DFT results

Calculations on RuIr (001) [#59] (slab thickness = 9.5 Å) with rev-vdW-DF2 yield an E_vac − EF of 5.13 eV.
With GGA-PBEsol, we obtain for Pd₆GeSi₂ [#189] a B0 of 194 GPa.
With DFT-LDA, we obtain for NaAg₂SbS₄ (100) [#121] (slab thickness = 9.1 Å) a specific surface energy of 0.44 J m⁻².
Calculations on a (111)-cut slab of NiAs₂ (~10 Å thick, outermost As replaced by P) with GGA-PBEsol yield a mean nearest-neighbour distance of 2.455 Å, a height difference Δz between the highest and lowest atoms of 7.699 Å and a first-neighbor distance from a substitutional site to the film's host atoms of 2.432 Å.
With GGA-PBEsol, we obtain for CoCuGe₂ (100) [#31] (slab thickness = 7.0 Å) an E_vac − EF of 4.63 eV.
Calculations on CaMg₂P₂O₈ [#160] with DFT-LDA (remark: doubtful: it includes the strain energy of another functional's geometry) yield an energy relative to the composition-weighted average of Ca₃P₂O₈ and Mg₃P₂O₈ in their R3̄m forms of 44.31 meV per atom.
With PET-OMat-S (machine-learned potential), we obtain for ordered Ga₀.₂Al₀.₈As [#44] a formation enthalpy of -0.45 eV atom⁻¹.
With GGA-PBEsol, we obtain for SnSi₃CGe₃ (010) [#8] (slab thickness = 7.6 Å) (remark: doubtful: it includes the strain energy of another functional's geometry) a specific surface energy of 0.86 J m⁻².
With GGA-PBEsol, we obtain for Nb₂Cr₂CN [#99] a formation enthalpy of -0.65 eV atom⁻¹.
With GGA-PBEsol, we obtain for a (010)-cut slab of V₂O₅ (~12 Å thick, outermost O replaced by Se) an E_vac − E_VBM of 6.12 eV.
Calculations on PtNiCu₂ [#8] with GGA-PBEsol yield a density of electronic states g(E) within roughly 0.2 eV on either side of the Fermi level of 0.909 states/eV per atom, an avg. Fermi velocity vF of 2.692 10⁵ m/s and a largest local spin magnetic moment μ_spin of 0.170 μB.
Calculations on the (100) surface of PbSnSe2 [P4/nmm] (8.7 Å film) with GGA-PBEsol yield an electron affinity (EA) of 3.72 eV.
With HSE, we obtain for Sr₂ZrRuO₆ [#87] a largest local spin magnetic moment μ_spin of 1.563 μB.
Calculations on ordered Sc₀.₇₅In₀.₂₅N [#139] with GGA-PBEsol yield an atomic volume of 11.5 Å³/atom.
With PBE+D3(BJ), we obtain for VOF [#59] (remark: doubtful) a c of 5.605 Å and an average layer-to-layer distance of 5.605 Å.
With PBE+D3, we obtain for an isolated sheet of InAl₂GaSe₆ [#8] (layer count 1) (remark: doubtful) an electron affinity (EA) of 5.28 eV.
With r2SCAN+D3(BJ), we obtain for PbFCl-type ZrOS an atomic volume of 13.6 Å³/atom. Experimentally, ZrOS (P213) has a volume of 15.40 Å³/atom (diffraction).
Calculations on ordered Ge₁.₅Si₁.₅N₄ [#9] with GGA-PBEsol yield an a-axis length of 8.013 Å, a lattice parameter b of 13.87 Å, a c of 5.777 Å and a β (conventional cell) of 90.62 degrees.
Calculations on WC-type NbN (112̄0) (slab thickness = 10.3 Å) with PET-MAD-S 1.6 (machine-learned potential) yield a specific surface energy of 3.32 J m⁻².
Calculations on an isolated sheet of TiMoTe₄ [#31] (layer count 1) with rev-vdW-DF2 yield a formation enthalpy of -0.28 eV atom⁻¹.
Calculations on 4H-Cu (0001) [#194] (slab thickness = 10.4 Å) with GGA-PBEsol yield a mean nearest-neighbour distance of 2.511 Å, a geometric slab thickness excluding atomic radii of 8.197 Å and a minimum atomic pair distance r_min of 2.510 Å.
Calculations on the (010) surface of brookite TiO2 [Pbca] (13.9 Å film) with HSE yield a computed energy gap of 3.77 eV. When bulk TiO2 (brookite, Pbca) is measured, the band gap is 3.2 eV (direct).
With GGA-PBE, we obtain for ZrTiGe₂Si₂ (110) [#22] (slab thickness = 8.8 Å) a specific surface energy of 1.78 J m⁻².
With PET-OMAD-S (machine-learned potential), we obtain for Pt₂Pd₂GeSi₃ [#6] an arithmetic mean of the Voigt and Reuss shear moduli of 61.93 GPa, a modulus of elasticity (Hill average) of 165.2 GPa and a Poisson's ratio from the Hill-averaged bulk and shear moduli of 0.334.